Relaxed structures from a DFT study of Se on O's site in Y3Al5O12 (Ia-3d)

They can include metastable forms and reference structures, such as a clean host or a free molecule. Learned potentials proposed many of the starting structures, and made any amorphous part.

A periodic cell (Al20O47SeY12, charge +3, atomic moments summing to 0.8 μB), relaxed in r2SCAN with forces of up to 0.18 eV/Å left:
80
Lattice="6.0052 6.0052 -6.0052 6.0052 6.0052 6.0052 6.0052 -6.0052 -6.0052" pbc="T T T"
Al 11.982 0.035 -11.952
O 11.621 0.666 -10.219
Al 10.474 0.041 -9.062
Al 9.094 2.923 -9.065
O 13.256 2.43 -8.605
O 9.372 1.229 -8.343
Al 12.047 3.004 -7.463
O 8.292 3.538 -7.203
O 7.821 -0.336 -6.601
O 6.666 -4.207 -6.364
O 12.528 4.324 -6.377
O 11.523 1.775 -6.241
Al 9.027 -1.471 -5.997
Al 6.021 -0.009 -6.02
Y 8.984 1.508 -5.964
Y 15.049 4.53 -6.006
Al 8.939 4.525 -5.853
O 6.607 1.792 -5.619
O 10.29 -0.328 -5.411
O 13.863 6.413 -5.377
O 7.754 5.666 -5.282
O 14.418 2.664 -4.815
O 9.601 3.381 -4.768
O 8.418 -2.548 -4.743
Y 6.021 -2.974 -4.479
Al 5.982 3.008 -4.49
Y 11.845 3.296 -4.467
O 11.561 5.54 -4.293
O 6.397 -0.581 -4.217
O 8.664 1.213 -3.599
O 15.343 4.841 -3.63
O 9.366 7.269 -3.589
O 4.725 2.41 -3.359
O 7.213 3.579 -3.363
O 13.241 8.424 -3.365
Y 4.573 0.067 -3.157
Al 9.005 -2.952 -2.975
Al 7.525 0.012 -2.988
Al 15 3.137 -3
Y 7.496 6.012 -3.008
Al 10.481 6.055 -2.975
Y 13.493 6.069 -2.976
Y 10.524 0.01 -2.918
Al 8.988 2.996 -2.948
O 13.198 3.684 -2.652
O 4.813 -2.476 -2.587
O 10.771 2.417 -2.598
O 9.378 4.802 -2.416
O 8.663 -1.171 -2.339
Al 2.095 -0.729 -2.044
O 5.575 5.349 -1.889
O 6.345 0.619 -1.786
O 11.641 6.615 -1.782
Y 5.999 2.99 -1.514
Al 12.023 3.009 -1.484
Y 11.933 8.957 -1.484
O 8.375 2.642 -1.195
O 3.536 3.326 -1.208
O 9.617 8.663 -1.215
O 3.659 -0.298 -0.99
O 7.771 6.361 -0.709
O 10.248 0.381 -0.618
O 11.417 4.229 -0.353
Al 5.948 5.934 -0.254
Al 8.986 7.5 -0.066
Al 6.183 0.125 0.012
Al 9.055 1.526 -0.019
Y 9.012 4.505 0.011
Y 2.995 1.574 0.183
O 5.407 1.802 0.358
O 6.579 4.271 0.35
O 11.377 10.235 0.401
O 10.207 6.392 0.57
O 9.665 2.617 1.199
Al 6.018 3.046 1.51
Se 7.142 6.917 2.051
O 8.783 4.689 2.458
O 4.797 3.648 2.641
O 8.371 7.131 3.368
O 6.392 5.367 4.303

A periodic cell (Al20O47SeY12, charge +2), relaxed in r2SCAN with forces of up to 0.16 eV/Å left:
80
Lattice="6.0052 6.0052 -6.0052 6.0052 6.0052 6.0052 6.0052 -6.0052 -6.0052" pbc="T T T"
Al 11.989 0.014 -11.918
O 11.629 0.674 -10.202
Al 9.09 2.935 -9.061
Al 10.488 0.05 -9.036
O 13.255 2.437 -8.615
O 9.38 1.245 -8.341
Al 12.042 3.015 -7.479
O 8.308 3.526 -7.229
O 7.829 -0.335 -6.598
O 6.667 -4.208 -6.363
O 12.513 4.331 -6.39
O 11.486 1.781 -6.298
Al 9.039 -1.475 -6.008
Al 6.023 -0.004 -6.016
Y 9.016 1.507 -5.967
Y 15.059 4.533 -6.004
Al 8.927 4.521 -5.883
O 6.611 1.79 -5.616
O 10.303 -0.336 -5.423
O 13.866 6.417 -5.376
O 7.764 5.659 -5.253
O 14.507 2.773 -4.839
O 9.611 3.392 -4.784
O 8.426 -2.546 -4.748
Y 6.024 -2.972 -4.483
Al 5.977 2.991 -4.476
Y 11.892 3.27 -4.493
O 11.577 5.541 -4.287
O 6.395 -0.578 -4.216
O 8.674 1.211 -3.598
O 15.354 4.863 -3.589
O 9.375 7.272 -3.596
O 7.213 3.569 -3.357
O 13.238 8.417 -3.364
O 4.734 2.388 -3.341
Y 4.548 0.063 -3.155
Al 14.986 3.121 -3.05
Al 9.011 -2.95 -2.971
Al 7.528 0.013 -2.989
Al 8.992 3.003 -2.954
Y 7.504 6.018 -2.996
Al 10.488 6.054 -2.979
Y 13.51 6.064 -2.976
Y 10.553 0.015 -2.868
O 13.196 3.687 -2.656
O 4.818 -2.455 -2.604
O 10.756 2.451 -2.591
O 9.38 4.806 -2.42
O 8.654 -1.177 -2.337
O 5.594 5.352 -1.872
O 6.346 0.616 -1.783
O 11.648 6.606 -1.779
Y 5.994 2.984 -1.512
Al 12.027 3.009 -1.493
Y 11.929 8.963 -1.466
O 8.38 2.642 -1.195
O 3.524 3.311 -1.223
O 9.62 8.649 -1.224
O 3.617 -0.287 -1.017
O 7.793 6.367 -0.731
O 10.264 0.399 -0.596
O 11.426 4.231 -0.353
Al 5.987 5.946 -0.233
Al 6.191 0.125 0.019
Al 9.058 1.532 -0.014
Y 9.008 4.519 0.011
Al 8.961 7.53 -0.018
Y 2.987 1.571 0.17
O 6.595 4.24 0.326
O 5.402 1.797 0.363
O 11.353 10.226 0.453
O 10.201 6.398 0.577
O 9.669 2.621 1.2
Al 6.021 3.047 1.512
Se 6.954 6.816 2.054
O 8.778 4.679 2.433
O 4.802 3.646 2.643
O 8.316 7.108 3.297
Al 8.041 5.316 3.894
O 6.378 5.297 4.416

A periodic cell (Al20O47SeY12, charge +5, atomic moments summing to 0.8 μB), relaxed in r2SCAN with forces of up to 0.28 eV/Å left:
80
Lattice="6.0052 6.0052 -6.0052 6.0052 6.0052 6.0052 6.0052 -6.0052 -6.0052" pbc="T T T"
O 11.602 0.673 -10.233
Al 10.455 0.035 -9.082
Al 9.036 -2.819 -8.875
O 13.226 2.421 -8.588
O 9.36 1.232 -8.367
Al 12.005 3.022 -7.474
O 8.307 3.568 -7.181
O 7.812 -0.344 -6.621
O 6.695 -4.212 -6.358
O 12.55 4.314 -6.371
Al 11.865 -0.06 -6.271
O 11.482 1.786 -6.252
Al 5.963 -5.951 -5.961
Al 9.003 -1.459 -5.958
Al 6.038 -0.012 -6.031
Y 8.955 1.509 -5.966
Y 15.054 4.568 -6.015
Al 8.985 4.527 -5.798
O 6.594 1.798 -5.629
O 10.26 -0.314 -5.386
O 13.857 6.417 -5.353
O 7.757 5.663 -5.306
O 14.208 2.36 -4.832
O 8.393 -2.544 -4.719
O 9.612 3.359 -4.739
Y 6.023 -2.976 -4.489
Al 5.971 3.018 -4.501
Y 11.841 3.289 -4.485
O 11.529 5.51 -4.307
O 6.4 -0.582 -4.223
O 15.326 4.805 -3.656
O 8.663 1.21 -3.609
O 9.338 7.265 -3.545
O 4.687 2.433 -3.373
O 7.204 3.58 -3.368
O 13.243 8.458 -3.351
Y 4.624 0.061 -3.119
Al 15.063 8.93 -3.059
Al 8.978 -2.933 -2.97
Al 7.527 0.018 -2.991
Al 8.981 2.963 -2.969
Y 7.462 5.994 -3.041
Al 10.474 6.045 -2.983
Y 13.477 6.077 -2.981
Y 10.511 -0.02 -2.944
O 10.856 2.337 -2.658
O 13.227 3.639 -2.688
O 4.758 -2.406 -2.604
O 9.371 4.787 -2.411
O 8.658 -1.161 -2.332
Al 2.099 -0.712 -1.879
O 5.559 5.349 -1.902
O 6.351 0.624 -1.782
O 11.621 6.626 -1.789
Y 6.011 2.994 -1.505
Al 12.058 2.975 -1.501
Y 11.936 8.979 -1.488
O 8.393 2.625 -1.216
O 9.619 8.722 -1.206
O 3.568 3.347 -1.147
O 3.699 -0.292 -0.944
O 10.226 0.389 -0.61
O 7.739 6.355 -0.605
O 11.43 4.212 -0.391
Al 9.072 7.451 -0.217
Y 9.072 4.465 -0.09
Al 6.18 0.125 0.015
Al 9.04 1.534 0.002
Y 3.033 1.587 0.238
O 5.424 1.809 0.375
O 6.571 4.323 0.384
O 11.373 10.254 0.386
O 10.218 6.375 0.554
O 9.624 2.679 1.202
Al 6.014 3.065 1.518
Se 7.636 6.787 1.902
O 8.642 4.841 2.488
O 4.778 3.643 2.64
O 8.425 7.185 3.405
O 6.384 5.424 4.251

A periodic cell (Al40O95SeY24), relaxed in r2SCAN:
160
Lattice="0 0 -12.0104 0 12.0104 0 12.0104 0 0" pbc="T T T"
Y 3.061 1.512 -11.97
Al 8.986 1.502 -12.007
Al 3.006 4.511 -12.006
Al 0.009 5.992 -12.005
Al 6.011 6.003 -12.001
Y 3.008 7.502 -11.991
Al 9.014 7.496 -12.005
Al 3.043 10.492 -11.956
Y 8.993 10.491 -11.983
Al 6.017 11.994 -11.999
Al 11.999 11.992 -11.954
O 5.413 1.784 -11.638
O 6.612 4.221 -11.635
O 0.609 7.78 -11.631
O 11.371 10.207 -11.577
O 7.788 0.365 -11.395
O 4.221 5.639 -11.399
O 10.23 6.364 -11.405
O 1.814 11.637 -11.394
O 9.608 2.632 -10.806
O 2.403 3.377 -10.794
O 8.402 8.616 -10.786
O 3.634 9.348 -10.767
Y 0.006 3.002 -10.533
Al 6.01 3.006 -10.506
Al -0.001 8.984 -10.493
Y 6.008 8.991 -10.493
O 11.638 0.624 -10.237
O 0.375 5.396 -10.222
O 6.374 6.605 -10.217
O 5.64 11.397 -10.21
O 3.384 1.21 -9.609
O 8.63 4.785 -9.621
O 2.637 7.209 -9.608
O 9.345 10.783 -9.629
O 7.214 2.393 -9.374
O 4.79 3.61 -9.383
O 10.788 8.379 -9.373
O 1.231 9.585 -9.382
Al 10.478 -0.001 -9.071
Al 3.002 3.003 -9.004
Al 9.003 2.998 -9.019
Al 1.505 5.996 -9.008
Y 4.507 5.999 -9.001
Al 7.502 5.995 -9.005
Y 10.502 5.992 -9.018
Al 3.015 8.989 -8.992
Al 9 8.99 -9.004
Y 1.521 11.992 -9.046
Al 4.504 12 -8.998
Y 7.491 12.005 -9
O 1.212 2.417 -8.663
O 10.788 3.625 -8.673
O 4.796 8.379 -8.625
O 7.216 9.599 -8.63
O 9.365 1.206 -8.434
O 2.637 4.791 -8.398
O 8.636 7.204 -8.397
O 3.387 10.769 -8.413
O 11.616 11.347 -7.909
O 5.624 0.606 -7.786
O 6.375 5.392 -7.787
O 0.368 6.619 -7.802
Y 5.99 2.996 -7.506
Al 12.005 3.024 -7.541
Y 0.009 8.966 -7.525
Al 6.001 9.001 -7.496
O 3.61 2.632 -7.24
O 8.399 3.365 -7.232
O 2.41 8.627 -7.216
O 9.598 9.361 -7.234
O 1.81 0.365 -6.786
O 10.22 5.635 -6.605
O 4.23 6.381 -6.603
O 7.767 11.641 -6.627
O 11.337 1.81 -6.465
O 0.588 4.252 -6.403
O 6.616 7.792 -6.367
O 5.389 10.217 -6.37
Al 11.922 11.956 -6.241
Al 2.979 1.497 -6.026
Y 9.002 1.492 -6.01
Y 3.02 4.507 -6.007
Al 8.976 4.515 -6.03
Al 6.004 6.008 -6
Al 0.006 6.052 -6.023
Al 3.016 7.507 -5.996
Y 9.005 7.511 -6.002
Y 2.978 10.514 -6
Al 8.978 10.499 -6.037
Al 5.988 12.007 -6.012
O 0.606 10.201 -5.716
O 6.595 1.784 -5.632
O 5.406 4.222 -5.633
O 11.403 7.811 -5.637
O 10.209 11.628 -5.507
O 4.19 0.353 -5.401
O 7.785 5.646 -5.399
O 1.788 6.383 -5.399
O 2.558 2.706 -4.807
O 9.565 3.399 -4.79
O 3.613 8.635 -4.779
O 8.399 9.386 -4.794
Al 5.997 3.003 -4.501
Y 11.838 3.251 -4.531
Al 0.005 9.041 -4.51
Y 6.01 9.005 -4.496
Se 0.636 0.769 -4.219
O 11.628 5.491 -4.216
O 5.637 6.618 -4.207
O 6.387 11.405 -4.23
O 8.646 1.205 -3.605
O 3.379 4.818 -3.58
O 9.377 7.24 -3.61
O 2.735 10.73 -3.482
O 7.213 3.611 -3.368
O 1.214 8.425 -3.361
O 10.796 9.634 -3.368
O 4.808 2.392 -3.349
Y 4.562 0.007 -3.008
Al 3.018 3.016 -3.003
Al 8.977 3.011 -2.984
Y 1.515 6.021 -2.995
Al 4.515 6.016 -2.984
Y 7.505 6.015 -3
Al 10.498 6.046 -2.977
Al 3.047 8.979 -2.973
Al 9.011 9.012 -3.007
Al 7.51 12.004 -3.009
Y 10.468 12.008 -2.881
O 1.205 3.623 -2.668
O 10.726 2.461 -2.595
O 7.244 8.389 -2.628
O 4.84 9.579 -2.617
Al 1.711 11.809 -2.567
O 9.369 4.816 -2.397
O 3.378 7.224 -2.372
O 8.62 10.782 -2.385
O 2.766 1.171 -2.217
O 6.393 0.589 -1.78
O 5.648 5.405 -1.778
O 11.647 6.613 -1.772
O 0.349 11.291 -1.633
Al 0.007 2.991 -1.523
Y 6.001 3.009 -1.495
Al 6.042 8.99 -1.484
Y 11.991 8.978 -1.474
O 8.371 2.634 -1.207
O 3.615 3.395 -1.211
O 9.62 8.632 -1.208
O 2.414 9.387 -1.178
O 10.207 0.361 -0.585
O 1.793 5.641 -0.604
O 7.798 6.371 -0.599
O 4.255 11.602 -0.566
O 0.601 1.764 -0.393
O 11.425 4.214 -0.377
O 5.412 7.785 -0.359
O 6.637 10.205 -0.347
Y 9.011 4.501 -0.002

A periodic cell (Al40O95SeY24, charge +2), relaxed in r2SCAN with forces of up to 0.11 eV/Å left:
160
Lattice="0 0 -12.0104 0 12.0104 0 12.0104 0 0" pbc="T T T"
Al 11.988 0.005 -11.981
Al 8.994 1.506 -12
Al 2.996 4.521 -11.965
Y 9.009 4.506 -11.999
Al 0.007 5.994 -11.999
Al 6.008 6.003 -12.002
Y 3.014 7.501 -11.993
Al 9.011 7.498 -12.005
Al 3.065 10.486 -11.958
Y 9.001 10.494 -11.976
Al 6.031 11.991 -11.994
Y 3.093 1.507 -11.911
O 5.415 1.78 -11.624
O 6.604 4.218 -11.632
O 0.62 7.786 -11.638
O 11.409 10.223 -11.621
O 1.818 11.642 -11.45
O 7.796 0.367 -11.392
O 4.218 5.644 -11.379
O 10.231 6.367 -11.406
O 9.62 2.634 -10.796
O 2.401 3.373 -10.769
O 8.413 8.622 -10.783
O 3.639 9.345 -10.77
Y 0.005 3.007 -10.522
Al 6.013 3.005 -10.492
Al 0.012 8.999 -10.507
Y 6.025 8.987 -10.494
O 11.652 0.622 -10.247
O 0.382 5.396 -10.223
O 6.385 6.608 -10.217
O 5.653 11.394 -10.209
O 3.388 1.206 -9.565
O 8.643 4.795 -9.613
O 2.642 7.214 -9.606
O 9.366 10.796 -9.634
O 7.228 2.397 -9.37
O 4.787 3.593 -9.356
O 10.805 8.402 -9.374
O 1.24 9.604 -9.388
Al 10.491 0.015 -9.073
Y 1.525 11.964 -9.08
Al 2.994 3.017 -8.993
Al 9.016 3.009 -9.017
Al 1.508 6.005 -9.007
Y 4.517 6.008 -9.011
Al 7.515 6.011 -9
Y 10.511 6.006 -9.019
Al 3.027 8.985 -8.996
Al 9.016 9.007 -8.999
Al 4.526 11.986 -8.989
Y 7.512 12.008 -9.002
O 1.225 2.41 -8.638
O 10.806 3.63 -8.646
O 4.807 8.377 -8.617
O 7.236 9.611 -8.626
O 9.386 1.221 -8.416
O 2.637 4.795 -8.38
O 8.651 7.221 -8.383
O 3.403 10.761 -8.407
O 11.621 11.374 -7.894
O 5.642 0.607 -7.775
O 6.381 5.401 -7.785
O 0.375 6.62 -7.795
Al 0.02 3.038 -7.519
Y 6.031 3.015 -7.501
Y 0.01 8.989 -7.526
Al 6.023 9 -7.498
O 3.6 2.673 -7.166
O 8.399 3.376 -7.23
O 2.401 8.627 -7.213
O 9.639 9.397 -7.215
O 1.818 0.321 -6.802
O 10.233 5.635 -6.585
O 4.206 6.357 -6.604
O 7.834 11.655 -6.593
O 11.375 1.832 -6.407
O 0.633 4.248 -6.358
O 6.613 7.787 -6.359
O 5.424 10.217 -6.366
Al 11.976 11.99 -6.25
Al 3.052 1.389 -6.153
Y 8.995 1.516 -6.022
Y 3.024 4.549 -6.02
Al 8.958 4.539 -6.036
Al 6.008 6.008 -5.999
Al 0.014 6.075 -6.024
Al 3.011 7.506 -5.997
Y 9.011 7.529 -6.003
Y 3.023 10.466 -6.013
Al 9.057 10.528 -5.991
Al 6.033 11.996 -6.011
O 0.61 10.268 -5.657
O 6.601 1.787 -5.623
O 5.387 4.221 -5.63
O 11.426 7.831 -5.641
O 4.224 0.328 -5.417
O 7.777 5.657 -5.392
O 1.795 6.382 -5.386
O 10.305 11.684 -5.389
O 9.514 3.412 -4.785
O 3.625 8.628 -4.787
O 8.43 9.406 -4.783
O 2.211 2.223 -4.736
Al 5.981 3.003 -4.499
Y 11.706 3.328 -4.521
Al 0.017 9.047 -4.503
Y 6.027 8.998 -4.495
Se 0.942 0.952 -4.231
O 11.616 5.513 -4.208
O 5.615 6.593 -4.212
O 6.404 11.402 -4.223
O 8.642 1.211 -3.609
O 3.338 4.72 -3.63
O 9.37 7.246 -3.611
O 2.751 10.732 -3.499
O 4.735 2.403 -3.387
O 7.187 3.597 -3.353
O 1.224 8.422 -3.362
O 10.802 9.645 -3.37
Al 7.514 0.004 -3.002
Al 8.948 3.005 -2.97
Y 1.494 6.024 -2.983
Al 4.493 5.958 -3.009
Y 7.492 6.016 -2.995
Al 10.48 6.06 -2.963
Al 3.059 8.962 -2.986
Al 9.017 9.008 -3.003
Y 4.598 11.997 -3.011
Y 10.441 11.999 -2.915
Al 3.019 3.001 -2.847
O 1.202 3.584 -2.68
O 10.732 2.418 -2.629
O 7.25 8.399 -2.633
O 4.839 9.568 -2.623
Al 1.807 11.758 -2.467
O 9.371 4.802 -2.405
O 3.366 7.183 -2.398
O 8.652 10.811 -2.385
O 2.796 1.171 -2.169
O 6.394 0.609 -1.783
O 5.623 5.382 -1.783
O 11.645 6.617 -1.77
O 0.309 11.348 -1.751
Y 6.008 3.012 -1.478
Al 12.002 2.975 -1.52
Al 6.043 8.986 -1.486
Y 11.98 8.965 -1.484
O 8.377 2.637 -1.201
O 3.622 3.401 -1.159
O 9.62 8.637 -1.21
O 2.408 9.424 -1.206
O 10.209 0.371 -0.606
O 1.791 5.631 -0.607
O 7.794 6.37 -0.606
O 4.271 11.598 -0.57
O 0.606 1.764 -0.395
O 11.421 4.209 -0.386
O 5.408 7.781 -0.364
O 6.648 10.207 -0.358

A periodic cell (Al40O95SeY24, charge +4), relaxed in r2SCAN:
160
Lattice="0 0 -12.0104 0 12.0104 0 12.0104 0 0" pbc="T T T"
Al 6.188 0.048 -11.974
Al 11.988 0.036 -11.983
Al 9.057 1.522 -12
Al 2.976 4.525 -11.971
Y 9.005 4.51 -11.99
Al 6 6.001 -12.005
Al 12.004 5.993 -11.994
Y 3.008 7.489 -11.998
Al 8.988 7.492 -12.002
Y 9.039 10.487 -11.978
Y 3.015 1.549 -11.811
Al 2.991 10.492 -11.827
O 11.424 10.233 -11.659
O 5.391 1.737 -11.644
O 6.587 4.197 -11.639
O 0.622 7.787 -11.645
O 7.864 0.381 -11.383
O 4.204 5.647 -11.401
O 10.218 6.372 -11.404
O 1.774 11.651 -11.324
O 9.637 2.644 -10.777
O 8.387 8.638 -10.799
O 3.662 9.338 -10.77
O 2.38 3.412 -10.744
Al 6.007 2.983 -10.496
Y 11.991 3.029 -10.478
Al 0.01 9.005 -10.518
Y 6.033 8.976 -10.498
O 5.585 11.443 -10.295
O 11.627 0.641 -10.244
O 0.361 5.399 -10.214
O 6.379 6.602 -10.223
O 3.37 1.227 -9.579
O 8.646 4.786 -9.595
O 2.641 7.219 -9.616
O 9.359 10.796 -9.646
O 7.228 2.381 -9.376
O 4.784 3.596 -9.377
O 10.796 8.414 -9.389
O 1.24 9.605 -9.399
Al 10.473 0.017 -9.079
Y 7.513 0.002 -8.984
Al 2.992 3.044 -8.981
Al 9.015 3.004 -8.99
Al 1.498 6.016 -9.011
Y 4.517 6.011 -9.011
Al 7.511 6.009 -8.999
Y 10.499 6.01 -9.002
Al 3.016 8.986 -8.981
Al 9.005 9.012 -9.003
Y 1.491 11.982 -9.037
Al 4.514 12.006 -9.004
O 1.227 2.393 -8.607
O 10.803 3.58 -8.574
O 4.798 8.393 -8.621
O 7.216 9.641 -8.637
O 9.387 1.211 -8.372
O 2.628 4.809 -8.376
O 8.639 7.234 -8.398
O 3.385 10.789 -8.412
O 11.601 11.363 -7.905
O 5.641 0.599 -7.794
O 6.379 5.398 -7.784
O 0.368 6.634 -7.797
Al 0.036 2.997 -7.459
Y 6.032 3.034 -7.507
Al 6.014 9.014 -7.499
Y 12.004 8.974 -7.536
O 3.616 2.681 -7.209
O 8.388 3.365 -7.207
O 2.38 8.645 -7.218
O 9.628 9.401 -7.219
O 1.768 0.33 -6.716
O 10.221 5.651 -6.589
O 4.208 6.36 -6.625
O 7.829 11.659 -6.59
O 6.617 7.797 -6.369
O 5.413 10.23 -6.362
O 0.613 4.254 -6.348
Al 11.938 11.929 -6.266
Al 3.047 1.419 -6.193
O 11.532 1.764 -6.224
Y 8.968 1.519 -5.976
Al 8.965 4.539 -6.024
Y 3.013 4.561 -6.045
Al 6.007 6.016 -6.002
Al 0.001 6.075 -6.026
Al 3.001 7.498 -6.037
Y 9.002 7.526 -6.003
Y 3.014 10.471 -6.01
Al 9.048 10.525 -5.989
Al 6.038 11.998 -6.032
O 6.585 1.788 -5.617
O 5.369 4.229 -5.624
O 11.426 7.844 -5.638
O 0.592 10.306 -5.626
O 4.215 0.358 -5.444
O 7.771 5.653 -5.385
O 1.787 6.389 -5.399
O 10.304 11.679 -5.378
O 2.256 2.403 -4.834
O 9.542 3.408 -4.779
O 3.64 8.601 -4.833
O 8.425 9.41 -4.776
Al 5.968 3.016 -4.499
Y 11.752 3.326 -4.477
Y 6.05 8.996 -4.505
Al 0.008 9.059 -4.497
O 11.61 5.515 -4.21
O 5.626 6.623 -4.21
O 6.41 11.415 -4.223
Se 1.358 1.044 -4.005
O 8.65 1.207 -3.589
O 3.35 4.807 -3.625
O 9.358 7.246 -3.603
O 2.756 10.699 -3.548
O 4.694 2.426 -3.369
O 1.229 8.432 -3.362
O 10.796 9.647 -3.357
O 7.181 3.579 -3.348
Y 4.591 0.033 -3.153
Al 3.09 8.916 -3.1
Al 8.963 2.999 -2.965
Al 4.504 6.023 -3
Y 7.493 6.014 -2.995
Y 1.476 6.069 -3.001
Al 10.466 6.051 -2.968
Al 9.002 9.011 -2.998
Al 7.52 12.008 -2.979
Al 3.04 3.179 -2.878
Y 10.487 11.991 -2.928
O 1.22 3.634 -2.67
O 2.439 1.156 -2.601
O 10.781 2.395 -2.626
O 7.243 8.417 -2.617
O 4.813 9.56 -2.642
O 9.369 4.789 -2.402
O 3.359 7.229 -2.376
O 8.663 10.817 -2.358
Al 2.128 11.24 -2.009
O 6.338 0.58 -1.775
O 5.601 5.376 -1.783
O 11.63 6.618 -1.773
O 0.411 11.448 -1.818
Al 0.018 2.99 -1.497
Y 6.017 3.018 -1.478
Y 11.921 8.926 -1.49
Al 6.016 9.002 -1.494
O 8.388 2.623 -1.196
O 3.56 3.328 -1.152
O 9.61 8.63 -1.204
O 2.291 9.55 -1.184
O 3.683 11.675 -0.985
O 10.25 0.38 -0.621
O 1.785 5.639 -0.618
O 7.779 6.359 -0.607
O 0.665 1.79 -0.366
O 11.416 4.208 -0.374
O 5.4 7.788 -0.367
O 6.553 10.265 -0.37

A periodic cell (Al40O95SeY24, charge -1, atomic moments summing to 0.6 μB), relaxed in r2SCAN with forces of up to 0.12 eV/Å left:
160
Lattice="0 0 -12.0104 0 12.0104 0 12.0104 0 0" pbc="T T T"
Y 3.059 1.514 -11.967
Al 8.986 1.506 -12.003
Al 3.005 4.513 -12.005
Al 0.006 5.997 -12.005
Al 6.008 6.005 -12
Y 3.001 7.506 -11.995
Al 9.009 7.495 -12.003
Al 3.042 10.497 -11.957
Y 9.005 10.494 -11.998
Al 6.019 11.995 -11.999
Al 12 11.996 -11.95
O 5.412 1.786 -11.636
O 6.608 4.222 -11.633
O 0.605 7.78 -11.624
O 11.375 10.215 -11.563
O 7.786 0.371 -11.397
O 4.22 5.639 -11.4
O 10.228 6.367 -11.402
O 1.816 11.639 -11.386
O 9.605 2.636 -10.801
O 2.405 3.381 -10.792
O 8.403 8.613 -10.784
O 3.631 9.353 -10.767
Y 0.005 3.006 -10.529
Al 6.009 3.007 -10.504
Al -0.001 8.985 -10.491
Y 6.012 8.995 -10.496
O 11.64 0.63 -10.233
O 0.375 5.399 -10.221
O 6.376 6.604 -10.217
O 5.637 11.4 -10.211
O 3.386 1.214 -9.606
O 8.628 4.786 -9.617
O 2.633 7.212 -9.606
O 9.351 10.782 -9.623
O 7.215 2.397 -9.376
O 4.788 3.609 -9.384
O 10.787 8.38 -9.374
O 1.233 9.583 -9.381
Al 10.48 0 -9.071
Al 3.002 3.006 -9.001
Al 9.002 2.999 -9.015
Al 1.503 5.999 -9.007
Y 4.506 6.002 -9.002
Al 7.501 5.997 -9.005
Y 10.5 5.993 -9.017
Al 3.016 8.99 -8.993
Al 9 8.992 -9.007
Y 1.521 11.993 -9.045
Al 4.505 12.001 -8.997
Y 7.495 12.005 -9.002
O 1.214 2.422 -8.661
O 10.787 3.626 -8.668
O 4.795 8.382 -8.624
O 7.216 9.6 -8.627
O 9.368 1.209 -8.436
O 2.634 4.792 -8.399
O 8.633 7.206 -8.399
O 3.389 10.77 -8.413
O 11.617 11.345 -7.91
O 5.622 0.605 -7.785
O 6.376 5.395 -7.786
O 0.368 6.619 -7.801
Y 5.992 2.996 -7.502
Al 12.005 3.025 -7.54
Y 0.008 8.965 -7.525
Al 5.999 9.002 -7.496
O 3.606 2.629 -7.238
O 8.401 3.367 -7.23
O 2.412 8.627 -7.217
O 9.596 9.36 -7.236
O 1.809 0.367 -6.786
O 10.219 5.635 -6.606
O 4.229 6.383 -6.602
O 7.765 11.638 -6.623
O 11.341 1.804 -6.473
O 0.585 4.253 -6.405
O 6.611 7.79 -6.369
O 5.389 10.218 -6.371
Al 11.92 11.955 -6.243
Al 2.975 1.497 -6.022
Y 9.011 1.49 -5.996
Y 3.017 4.506 -6.005
Al 8.976 4.516 -6.028
Al 0.005 6.049 -6.021
Al 6.002 6.008 -6.001
Al 3.015 7.508 -5.996
Y 9.004 7.51 -6.003
Y 2.978 10.515 -5.999
Al 8.975 10.496 -6.039
Al 5.989 12.008 -6.012
O 0.607 10.2 -5.718
O 6.591 1.783 -5.626
O 5.407 4.223 -5.628
O 11.404 7.809 -5.638
O 10.211 11.616 -5.516
O 4.19 0.355 -5.402
O 7.782 5.645 -5.402
O 1.785 6.387 -5.404
O 2.555 2.703 -4.802
O 9.562 3.407 -4.784
O 3.614 8.633 -4.779
O 8.394 9.384 -4.796
Al 5.997 3.004 -4.499
Y 11.842 3.242 -4.525
Al 0.005 9.04 -4.512
Y 6.011 9.004 -4.497
Se 0.635 0.761 -4.22
O 11.621 5.494 -4.218
O 5.633 6.615 -4.209
O 6.385 11.407 -4.231
O 8.635 1.21 -3.6
O 3.38 4.817 -3.578
O 9.373 7.237 -3.614
O 2.737 10.73 -3.484
O 7.212 3.613 -3.367
O 1.218 8.43 -3.37
O 10.789 9.623 -3.381
O 4.807 2.395 -3.348
Y 4.563 0.007 -3.008
Al 3.015 3.018 -2.999
Al 8.978 3.01 -2.982
Y 1.508 6.027 -2.993
Al 4.513 6.015 -2.984
Y 7.503 6.014 -3
Al 10.493 6.045 -2.978
Al 3.044 8.98 -2.972
Al 9.008 9.009 -3.008
Al 7.508 12.005 -3.009
Y 10.47 11.994 -2.875
O 1.208 3.619 -2.657
O 10.723 2.472 -2.58
O 7.241 8.385 -2.628
O 4.839 9.58 -2.618
Al 1.715 11.812 -2.57
O 9.365 4.817 -2.393
O 3.381 7.227 -2.374
O 8.603 10.774 -2.39
O 2.765 1.175 -2.219
O 6.391 0.592 -1.779
O 5.644 5.406 -1.776
O 11.637 6.608 -1.77
O 0.366 11.3 -1.622
Al 0.006 2.994 -1.516
Y 6.002 3.011 -1.493
Al 6.041 8.991 -1.486
Y 11.98 8.991 -1.475
O 8.367 2.635 -1.204
O 3.615 3.397 -1.208
O 9.611 8.617 -1.215
O 2.419 9.395 -1.181
O 10.214 0.379 -0.573
O 1.789 5.638 -0.601
O 7.793 6.371 -0.595
O 4.255 11.606 -0.565
O 0.607 1.77 -0.386
O 11.425 4.218 -0.373
O 5.414 7.785 -0.362
O 6.63 10.209 -0.353
Y 9.011 4.503 -0.001
